DFT results

Q: What does HSE06@PBE give for w-BN (space group P63mc) (+1% uniaxial strain along [0001])?
A: The calculated smallest direct gap is 9.940 eV.
Experimentally, BN (hexagonal (h-BN), P63/mmc) has a smallest direct gap of 6.4 eV (film, 300 K, photocurrent spectroscopy).